Task: estimate the GGA-PBEsol result for SnGe2 [P3m1, #156].
Answer: DOS near E_F (about ±0.2 eV) 0.069 states/eV per atom

Task: estimate the GGA-PBE result for ordered Ta0.5Nb0.5AsP [Cm, #8].
Answer: formation energy -0.6 eV/atom

Task: estimate the GGA-PBEsol result for the (010) surface of demicheleite-(I) (BiSI) [Pnma] (4.2 Å film).
Answer: electron affinity (EA) 4.1 eV
Experiment gives BiSI (Pnma) an electron affinity of 4.3 eV (film, nanostructure, UPS ionisation energy minus optical gap).

Task: estimate the r²SCAN result for Ti substituting for Lu in fluorite-type LuH2 [Fm-3m] (1 in 8).
Answer: lattice parameter a 4.921 Å, mean dopant–neighbour distance over the 8 closest atoms 2.010 Å and change in average atomic volume -4.217 %

Q: What does GGA-PBE give for the (0001) surface of 4H-Ge [P63/mmc] (19.7 Å film, hydrogen-capped) (remark: doubtful: it includes the strain energy of another functional's geometry)?
A: The γ (relative to bulk and molecular H2) is 0.282 J/m².

Task: estimate the GGA-PBE result for neutral Si_C (site 2 of 3) in Ge2Si3C3Sn2 [P3m1, #156] (supercell size: 30 atoms).
Answer: DOS near E_F (about ±0.4 eV) 0.106 states/eV per atom

Task: estimate the PBE+D3(BJ) result for I_Te in MoSTe [P-3m1, #164] (25% I-doped, at a (0001) biaxial strain of -0.8% (ordered structure's axes)).
Answer: lattice parameter a 3.292 Å, unit cell dimension c 13.10 Å, mean dopant–neighbour distance over the 3 closest atoms 2.850 Å and change in average atomic volume 1.169 %

Q: What does MACE-MPA-0+D3(BJ) (machine-learned potential) give for a neutral Li interstitial in ferroelectric LiTaO3 [R3c] (40-atom cell, from the pure elements)?
A: The E_f is -0.7 eV.

Task: estimate the GGA-PBE result for TiGeSi [Imm2, #44].
Answer: V/N 15 Å³/atom

Q: What does DFT-LDA give for a NaCl-type lutetium bismuthide(001) slab (18.4 Å slab) (remark: doubtful: it includes the strain energy of another functional's geometry)?
A: The γ_surf is 0.7 J/m².

Task: estimate the DFT-LDA result for a rhombohedral antimony(0001) slab (11.0 Å slab).
Answer: DOS near E_F (about ±0.2 eV) 0.086 states/eV per atom

Task: estimate the SevenNet-0 (machine-learned potential) result for YScV2Si4S4 [I4mm, #107].
Answer: highest Gamma-point phonon wavenumber of the calculated cell 320.8 cm^-1 and mixing energy relative to ScVSi2S2 and YVSi2S2 in the P4mm structure 20.90 meV per atom

Q: What does PBEsol+D3(BJ) give for BiSbS2I2 [Pmc21]?
A: The formation energy is -0.8 eV/atom.

Task: estimate the GGA-PBE result for the (100) surface of TaWGe2Si2 [C2/m] (4.1 Å film).
Answer: average nearest-neighbour interatomic distance 2.568 Å, distance between the top and bottom atomic planes of the slab 3.107 Å and shortest nearest-neighbor distance 2.531 Å

Q: What does LAK give for neutral O_i in ordered Hf0.75Zr0.25O2 [Pmm2, #25] (24-site supercell, all Δμ = 0 relative to the elemental phases) (remark: doubtful: it includes the strain energy of another functional's geometry)?
A: The E_f is 2.6 eV.

Q: What does RPBE give for a CoCu5(001) slab [P2/m, #10] (18.5 Å slab)?
A: The DOS near E_F (about ±0.2 eV) is 0.648 states/eV per atom, the DOS spin polarization near E_F is -48.86 % and the maximum atom-resolved spin moment is 1.454 Bohr magnetons.